ZrGeSi2Te6 (R3)
functional: optB88-vdW
theoretical smallest direct band-gap energy Eg,dir: 1.00 eV

GaInZnP4H4 (P-421m)
functional: HSE
theoretical smallest direct band-gap energy Eg,dir: 2.59 eV
calculated density: 2.96 g/cc
energy relative to competing phases: 46 meV atom⁻¹

ThGdRb2O3N (Pm)
functional: HSE
theoretical smallest direct band-gap energy Eg,dir: 3.07 eV
theoretical E_gap with SO coupling: 2.84 eV

GaLaTe2 (P21/m)
functional: r2SCANh
theoretical smallest direct band-gap energy Eg,dir: 1.70 eV
theoretical E_gap with SO coupling: 1.58 eV
calculated density: 6.45 g/cc
energy relative to competing phases: 43 meV atom⁻¹

SrCa2N2 (Ibca)
functional: r2SCAN+U
theoretical smallest direct band-gap energy Eg,dir: 1.19 eV

Mo4Cu2O13 (P2/c)
functional: HSE
theoretical smallest direct band-gap energy Eg,dir: 2.07 eV

GaLuO3 (R-3)
functional: HSE
theoretical smallest direct band-gap energy Eg,dir: 5.78 eV

BeAl2O4 (beryllium aluminate) (Pnma)
functional: HSE
theoretical smallest direct band-gap energy Eg,dir: 8.34 eV
experiment: band gap 9.0 eV (single crystal, 300 K, estimate from VUV reflection and luminescence excitation spectra)

PON (I212121)
functional: HSE
theoretical smallest direct band-gap energy Eg,dir: 7.28 eV

Bi2Sr3BaO (I4mm)
functional: HSE
theoretical smallest direct band-gap energy Eg,dir: 1.25 eV

Fe4Bi2O9 (Pbam)
functional: HSE
theoretical smallest direct band-gap energy Eg,dir: 3.60 eV
calculated density: 6.36 g/cc
energy relative to competing phases: -17 meV atom⁻¹
experiment: density 6530 kg/m³; Fe4Bi2O9 (Pbam): smallest direct gap 2.8 eV (film, optical)

ReNaN2 (P63/mmc)
functional: HSE
theoretical smallest direct band-gap energy Eg,dir: 2.65 eV
theoretical E_gap with SO coupling: 0.69 eV

MoBaF6 (P-1)
functional: HSE
theoretical smallest direct band-gap energy Eg,dir: 2.29 eV
theoretical E_gap with SO coupling: 2.23 eV

CaMg2Cl6 (P-31m)
functional: HSE
theoretical smallest direct band-gap energy Eg,dir: 6.82 eV

ZnCu3LiSi2S7 (P1)
functional: HSE
theoretical smallest direct band-gap energy Eg,dir: 3.01 eV
calculated density: 3.52 g/cc
energy relative to competing phases: 5 meV atom⁻¹

Sc2SiO5 (scandium oxyorthosilicate) (C2/c)
functional: HSE
theoretical smallest direct band-gap energy Eg,dir: 6.62 eV
calculated density: 3.41 g/cc
energy relative to competing phases: -7 meV atom⁻¹
experiment: Sc2SiO5 (monoclinic C2/c): density 3.52 g/cm³ (single crystal)